Simulation summary

Crystal  Symmetry  Case  Functional  Remark  Result  expt.
cubic RbKPtI₆  F4̄3m  -  GGA-PBE  doubtful: the gap is so narrow that the bands may be inverted  mean electron mass 0.29 electron masses  -
hexagonal stannic oxide (SnO₂)  P6₂22  -  r²SCAN  -  volume 22.9 Å³ per atom  SnO2 (P42/mnm): volume = 11.91 Å³/atom (diffraction)
TeSe2  P43212  +2% biaxial strain in the (110) plane  GGA-PBE  -  volume 33.3 Å³ per atom  -
orthorhombic CoNiGeSi  Pmm2  +2.4% biaxial strain in the (010) plane, other dimensions held  GGA-PBEsol  -  net moment 0.08 μB per atom  -